{"formula": "ZnS", "sg": "P3m1", "xc": "HSE06@PBE", "calculated minimum direct energy gap [eV]": 3.158, "lab value": "ZnS (β, F-43m): band gap 3.6 eV (0 K)"}
{"formula": "W3MoSe6Te2", "sg": "Pmm2, No. 25", "case": "applied [010]–[001] shear of +1.8%", "xc": "GW (G0W0@PBE)", "calculated minimum direct energy gap [eV]": 1.118}
{"formula": "KLaZr2O6", "sg": "I-42m, No. 121", "xc": "HSE06@PBE", "calculated minimum direct energy gap [eV]": 5.585}
{"formula": "GaIn5N6", "sg": "P3m1, No. 156", "xc": "PBE0", "calculated minimum direct energy gap [eV]": 1.398}
{"formula": "Pb2SnTiO6", "sg": "P4mm, No. 99", "xc": "HSE06", "calculated minimum direct energy gap [eV]": 3.484}
{"formula": "K4PtNiH4", "sg": "P4/mmm, No. 123", "xc": "B3LYP", "calculated minimum direct energy gap [eV]": 1.467}
{"formula": "AlB5N6", "sg": "P-6m2, No. 187", "xc": "PBE+D3(BJ)", "calculated minimum direct energy gap [eV]": 2.662}
{"formula": "orthorhombic MgGeN2", "sg": "Pna21", "case": "-1.5% biaxial strain in the (001) plane", "xc": "HSE06@PBE", "calculated minimum direct energy gap [eV]": 4.058, "lab value": "MgGeN2 (Pna21): band gap 4.28 eV (film, optical transmittance)"}
{"formula": "hexagonal zinc monoselenide", "case": "+1.6% axial strain in the [0001] direction", "xc": "HSE06@PBE", "calculated minimum direct energy gap [eV]": 2.052, "lab value": "unstrained ZnSe (wurtzite, P63mc): band gap 2.8 eV (300 K, direct)"}
{"formula": "germanium oxide", "sg": "C2/c, No. 15", "case": "ε_biax = +1% in the (001) plane, all other strains zero", "xc": "PBEsol+D3(BJ)", "calculated minimum direct energy gap [eV]": 3.490, "lab value": "unstrained GeO2 (rutile, P42/mnm): band gap 4.6 eV (single crystal, spectroscopic ellipsometry)"}
{"formula": "Li5NCl2", "sg": "R-3m, No. 166", "case": "pressure: 3 GPa", "xc": "PBEsol", "calculated minimum direct energy gap [eV]": 2.323}
{"formula": "BST 50/50", "sg": "R3m, No. 160", "case": "ε_biax = -2.4% in the (0001) plane, all other strains zero", "xc": "optB88-vdW", "calculated minimum direct energy gap [eV]": 2.105, "lab value": "BaSrTi2O6 (alloy, Pm-3m): smallest direct gap 3.96 eV (film, optical transmittance)"}